Simulation summary

BLYP+U predicts that a neutral Fe antisite on the Pd site in tetragonal PdFeCl4 (I-4, no. 82) (24-atom simulation cell) (remark: doubtful) has a computed largest spacing between adjacent energy levels near the Fermi level of 1.035 eV. r2SCAN+D3(BJ) predicts that trigonal ordered W0.5Mo0.5Se1.5Te0.5 (P-3m1, no. 164) has a computed largest spacing between adjacent energy levels near the Fermi level of 0.845 eV and a computed E_gap (HOMO-LUMO) of 0.845 eV. HSE06 predicts that Ga3AlP4 (I212121) has a computed largest spacing between adjacent energy levels near the Fermi level of 2.292 eV and a computed E_gap (HOMO-LUMO) of 2.292 eV. CAM-B3LYP gives ZnMoO4 (P21/c) a computed largest spacing between adjacent energy levels near the Fermi level of 9.177 eV and a computed E_gap (HOMO-LUMO) of 9.177 eV. Experimentally, ZnMoO4 (wolframite, P2/c) has a band gap of 3.22 eV. PBEsol+D3(BJ) gives monoclinic Cd2HgZn3S6 (Pm, no. 6) a computed largest spacing between adjacent energy levels near the Fermi level of 0.838 eV and a computed E_gap (HOMO-LUMO) of 0.838 eV. HSE06 predicts that a Sr substitutional on Hf in cotunnite hafnium(IV) oxide (Pnma, no. 62) (1 in every 16 substituted) (remark: doubtful: the moment doesn't fit the electron count, so bands are partly filled on this k-mesh) has a computed largest spacing between adjacent energy levels near the Fermi level of 3.189 eV, a computed E_gap (HOMO-LUMO) of 0.000 eV, a total spin moment per cell of 1 μB and a largest on-site spin moment of 0.489 μB. Experimentally, undoped HfO2 (monoclinic, P21/c) has a band gap of 5.7 eV. HSE06 predicts that a neutral Li interstitial in triclinic Pb6SSe4Te (P1, no. 1) (36-atom simulation cell) has a computed largest spacing between adjacent energy levels near the Fermi level of 0.539 eV and a computed E_gap (HOMO-LUMO) of 0.000 eV. HSE06+D3(BJ) gives a Ge substitutional on O (2-fold site) in orthorhombic copper(II) metasilicate (CuSiO3) (Pmma, no. 51) (1 in every 24 substituted) (remark: not the ground state) a computed largest spacing between adjacent energy levels near the Fermi level of 1.887 eV, a computed E_gap (HOMO-LUMO) of 1.887 eV, a total spin moment per cell of 8 μB and a largest on-site spin moment of 0.751 μB. In experiments on undoped CuSiO3 (dehydrated dioptase, R-3), the band gap is 3.52 eV (powder, 300 K, UV-VIS reflectance). PBEsol+D3(BJ) gives a Li substitutional on Cu in tetragonal copper aluminium ditelluride (CuAlTe2) (I-42d, no. 122) (1 in every 8 substituted) a computed largest spacing between adjacent energy levels near the Fermi level of 1.186 eV and a computed E_gap (HOMO-LUMO) of 1.186 eV. In the lab, undoped CuAlTe2 (I-42d) shows a band gap of 2.06 eV. r2SCAN+D3(BJ)-ATM gives tetragonal Ba2F2BrI (P4mm, no. 99) a computed largest spacing between adjacent energy levels near the Fermi level of 4.867 eV and a computed E_gap (HOMO-LUMO) of 4.867 eV. revM06 predicts that alpha-magnesium silver antimonide has a computed largest spacing between adjacent energy levels near the Fermi level of 1.731 eV and a computed E_gap (HOMO-LUMO) of 1.731 eV. In the lab, MgAgSb (I-4c2) shows a band gap of 0.16 eV (estimate from experiment). HSE06 gives a Lu substitutional on Ta in rhombohedral Ba2LaTaO6 (R-3, no. 148) (1 in every 4 substituted) a computed largest spacing between adjacent energy levels near the Fermi level of 4.061 eV, a computed E_gap (HOMO-LUMO) of 0.000 eV and a largest on-site spin moment of 0.283 μB.